DFT results

AlGaNAs [Pmm2], Pmm2-ordered, unlike-pair fraction 44% / SCAN (remark: doubtful: it includes the strain energy of another functional's geometry) / enthalpy of formation: -0.45 eV per atom
cubic indium germanate / DFT-r2SCAN / enthalpy of formation: -1.88 eV per atom
BaZrGeO5 [C2/c] / DFT-r2SCAN / enthalpy of formation: -3.00 eV per atom
KCO2H [Cmcm] / DFT-r2SCAN / enthalpy of formation: -1.40 eV per atom [measured: formation enthalpy = -679.7 kJ/mol (298.15 K, critically evaluated thermochemical data)]
Pb3Hg2Zn3S8 [P3m1] / DFT-HSE06 / enthalpy of formation: -0.48 eV per atom
PtGeO2 [P4/nmm] / vdW-DF-cx (remark: doubtful: it includes the strain energy of another functional's geometry) / enthalpy of formation: -0.40 eV per atom
W4Ni3 [P6/mmm] / r²SCAN+rVV10 / enthalpy of formation: 0.10 eV per atom
Sn2Si4C3Ge3 [Pmm2] / DFT-r2SCAN / enthalpy of formation: 0.34 eV per atom
CaH2Te2 [P-3m1] / MS1 (remark: doubtful: it includes the strain energy of another functional's geometry) / enthalpy of formation: -0.53 eV per atom
WCo3 [Pm-3n] / DFT-PBEsol / enthalpy of formation: 0.07 eV per atom
In3Ga2BAs6 [P3m1] / LAK (remark: doubtful: it includes the strain energy of another functional's geometry) / enthalpy of formation: -0.19 eV per atom
211 MAX phase vanadium aluminum carbide / r²SCAN+rVV10 (remark: doubtful: it includes the strain energy of another functional's geometry) / enthalpy of formation: -0.60 eV per atom [measured: formation enthalpy = -188.3 kJ/mol (298 K, from measured equilibrium temperature)]
C2H9N4O4P [Cc] / HSE06+D3(BJ) (remark: doubtful: it includes the strain energy of another functional's geometry) / enthalpy of formation: -0.82 eV per atom
TiMo5 [Cmmm] / PET-OMat-S (machine-learned potential) / enthalpy of formation: -0.11 eV per atom
LuScTa2O8 [P2] / DFT-r2SCAN / enthalpy of formation: -3.52 eV per atom
Ga6AlAs6Sb [R3m] / rSCAN (remark: doubtful: it includes the strain energy of another functional's geometry) / enthalpy of formation: -0.43 eV per atom